Calculated properties

Q: What does CHGNet 0.3.0 (machine-learned potential) give for sodium silver lithium sulfide (NaAg3Li4S4) [P-43m, No. 215] (+2% biaxial strain in the (001) plane)?
A: The volume is 18.7 Å³/atom.

Task: estimate the GFN1-xTB (tight binding) result for carborundum (SiC) [P3m1, No. 156] (+2.4% biaxial strain in the (10-10) plane, other dimensions held).
Answer: energy relative to the unstrained cell 19.70 meV/atom and mean in-plane stress, positive in tension 11.08 GPa

Task: estimate the DFT-PBE result for WNb3 [P4/mmm].
Answer: volume 17.5 Å³/atom

In the lab, unstrained AlAs (zinc blende, F-43m) shows a highest zone-centre phonon of 363 cm⁻¹ (Raman).
Task: estimate the DFT-PBEsol result for zincblende aluminium arsenide [F-43m, No. 216] (+1.5% uniaxial strain along [111]) (remark: without LO-TO splitting).
Answer: highest zone-center phonon frequency 351 cm-1

Q: What does DFT (LDA) give for ZnSiSb2 [P3m1, No. 156]?
A: The formation energy is 0.23 eV/atom.

Task: estimate the PBE0@PBE result for thortveitite-type magnesium diarsenate [C2/m, No. 12].
Answer: calculated smallest direct gap 5.838 eV

Task: estimate the DFT (LDA) result for titanium tin niobium sulfide (TiSnNbS6) [P3m1, No. 156].
Answer: density of states within about 0.2 eV of the Fermi level 0.304 states/eV per atom

Measurements on unstrained SnO (P4/nmm) find a band gap of 0.7 eV (indirect, approximate).
Task: estimate the PBEsol+D3(BJ) result for SnO [Pmn21] (-2% uniaxial strain along [001]).
Answer: calculated band gap 1.22 eV

Task: estimate the DFT-PBE result for the Cr-Au compound CrAu4 [I4/m, No. 87] (spins alternating (110) planes).
Answer: density 16.06 g/cm³ and mean distance to the nearest neighbour 2.864 Å

Q: What does PET-OMat-S (machine-learned potential) give for CsTlTiF6 [P3m1] (-2% uniaxial strain along [11-20])?
A: The energy relative to the unstrained cell is 0.563 meV/atom and the uniaxial stress, positive in tension is -0.448 GPa.

Q: What does DFT (LDA) give for half-Heusler niobium iron antimonide?
A: The formation energy is -0.39 eV/atom.

Task: estimate the DFT-r2SCAN result for Hf2TiGeO8 [Cm].
Answer: formation energy -3.15 eV/atom

Task: estimate the DFT-PBEsol result for a nanosheet of Ge2Bi2Te.
Answer: formation energy 0.33 eV/atom

Q: What does DFT-PBEsol give for ordered Hf0.5Ti0.5O2 [Pc, No. 7] (-0.8% biaxial strain in the (001) plane)?
A: The volume is 10.6 Å³/atom.

Q: What does PET-MAD-S 1.6 (machine-learned potential) give for calcium nitride fluoride (Ca2NF) [P-3m1, No. 164]?
A: The bulk modulus is 72 GPa.

Q: What does DFT (LDA) give for sodium copper sulfide (NaCuS) [P4/nmm, No. 129] (+3% biaxial strain in the (001) plane, other dimensions held) (remark: without LO-TO splitting)?
A: The highest zone-center phonon frequency is 265 cm-1.

Task: estimate the revPBE result for VPtTe4 [P2/m] (-2.4% uniaxial strain along [100]).
Answer: density of states within about 0.2 eV of the Fermi level 0.631 states/eV per atom, spin polarisation near the Fermi level 51.27 % and largest spin moment on one atom 1.622 μB

Task: estimate the DFT-PBE result for zinc silicon nitride (ZnSiN2) [P3m1, No. 156] (+2% uniaxial strain along [0001]).
Answer: mean electron effective mass 0.20 m_e

Q: What does PBE+D3(BJ) give for AlB5N5P [Cm, No. 8]?
A: The formation energy is -0.88 eV/atom.

Q: What does DFT-PBEsol give for Pb2FeCoO6 [Fm-3m]?
A: The density of states within about 0.2 eV of the Fermi level is 0.584 states/eV per atom, the spin polarisation near the Fermi level is -14.49 % and the largest spin moment on one atom is 2.657 μB.

Q: What does MS2 give for the Mn-Fe-Co compound MnFeCo6 [P4/mmm, No. 123]?
A: The net magnetic moment is 1.94 μB/atom.

Q: What does DFT-r2SCAN give for TaTiCSn [Pmm2, No. 25] (at 10 GPa)?
A: The density of states within about 0.2 eV of the Fermi level is 0.489 states/eV per atom and the mean Fermi velocity is 3.860 10⁵ m/s.

Q: What does DFT-PBE give for the Ni-Cu-In compound Ni4Cu3In7 [P3m1, No. 156] (remark: doubtful: it includes the strain energy of another functional's geometry)?
A: The formation energy is 0.25 eV/atom.

In experiments on SiO2 (P42/mnm) at ambient pressure, the optical gap is 8.75 eV (single crystal, 290 K, optical absorption threshold).
Q: What does HSE06@PBE give for silicon(IV) oxide (SiO2) [I4/mmm, No. 139] (at 3 GPa)?
A: The calculated smallest direct gap is 7.180 eV.

Task: estimate the DFT-PBEsol result for iron gallium nitride (Fe3GaN) [Pm-3m, No. 221] (remark: doubtful: a missing or small moment may come from starting with too little spin, or none).
Answer: density of states within about 0.2 eV of the Fermi level 1.070 states/eV per atom

Task: estimate the MACE-MPA-0 (machine-learned potential) result for the Fe-Ru-Pd compound Fe2RuPd [P4/mmm, No. 123] (remark: not the ground state; without LO-TO splitting).
Answer: highest zone-center phonon frequency 208 cm-1

Experimentally, Au (Fm-3m) has a volume of 16.96 Å³/atom (diffraction).
Task: estimate the DFT-PBE result for face-centered cubic gold.
Answer: volume 18.2 Å³/atom

Q: What does PET-MAD-S 1.6 (machine-learned potential) give for AlW2Mo3 [Pm] (+1% biaxial strain in the (100) plane)?
A: The volume is 15.9 Å³/atom.

Measurements on GeSSe (α) find a density of 4 g/cm³.
Q: What does PBE+D3(BJ) give for GeSSe [P3m1, No. 156]?
A: The density is 4.894 g/cm³, the mean distance to the nearest neighbour is 2.480 Å, the lattice constant a is 3.505 Å, the lattice constant c is 5.858 Å and the mean distance from the Ge site to its 6 nearest neighbours is 2.495 Å.

Q: What does revPBE give for Al3PAs2 [Imm2, No. 44]?
A: The formation energy is -0.54 eV/atom.

Q: What does DFT (LDA) give for In2PAs [P-4m2] (-2% uniaxial strain along [001])?
A: The lowest optical phonon at the zone centre (negative if imaginary) is 55.86 cm⁻¹.

Task: estimate the DFT-PBEsol result for GeSi5 [I-4m2, No. 119] (-0.5% biaxial strain in the (110) plane).
Answer: energy relative to the unstrained cell 0.532 meV/atom and mean in-plane stress, positive in tension -0.824 GPa